DFT results

Task: estimate the r2SCAN+rVV10 result for LiGdCl4 in I41/a.
Answer: volume 22.6 Å³/atom
In experiments on it, the volume is 22.91 Å³/atom (diffraction).

Q: What does PBE give for hexagonal As1 H1 Li1 Sc1 in P-6m2?
A: The calculated band gap is 0.35 eV.

Q: What does r²SCAN give for tetragonal Be1 Mg1 O2 in P-4m2?
A: The volume is 9.2 Å³/atom.

Q: What does PBE give for tetragonal Cs5 Mn1 S4 in I-4?
A: The density is 3.55 g/cm³, the energy above competing phases is 48 meV/atom and the cohesive energy is 2.94 eV/atom.

Q: What does HSE06 give for trigonal Bi2 La1 Na3 in P-3m1?
A: The calculated least direct gap is 1.05 eV.

Task: estimate the HSE06 result for tetragonal AgAuF4 (silver tetrafluoroaurate) in I4/mcm.
Answer: formation energy -1.19 eV/atom

Task: estimate the r2SCAN+U result for cubic FeF3 (iron(III) fluoride) in P4332.
Answer: formation energy -2.55 eV/atom
As measured, FeF3 (D0_12, R-3c) has a formation enthalpy of -1041.8 kJ/mol (298 K).

Q: What does r²SCAN give for orthorhombic La1 Sb3 V1 in Pbcm?
A: The calculated band gap is 0.00 eV.
Experiment gives La1 Sb3 V1 (Pbcm) a band gap of 0 eV (metallic, no gap).

Q: What does r²SCAN give for trigonal ordered Zr0.5Ti0.5Cu in P3m1?
A: The largest atomic moment is 1.25 μB, the magnetisation is 0.00 T, the size of the spin polarisation at Fermi level is 0.0 % and the lead of parallel spins over the best other order is -14 meV per magnetic atom.

Q: What does r2SCAN+D4 give for HfMoO4(TeO3) in P3m1?
A: The formation energy is -2.28 eV/atom.

Task: estimate the r²SCAN result for CaMnAs2 in P4/nmm.
Answer: volume 21.0 Å³/atom

Task: estimate the HSE06 result for monoclinic PdSeO4 (palladium selenate) in C2/c.
Answer: calculated band gap 3.31 eV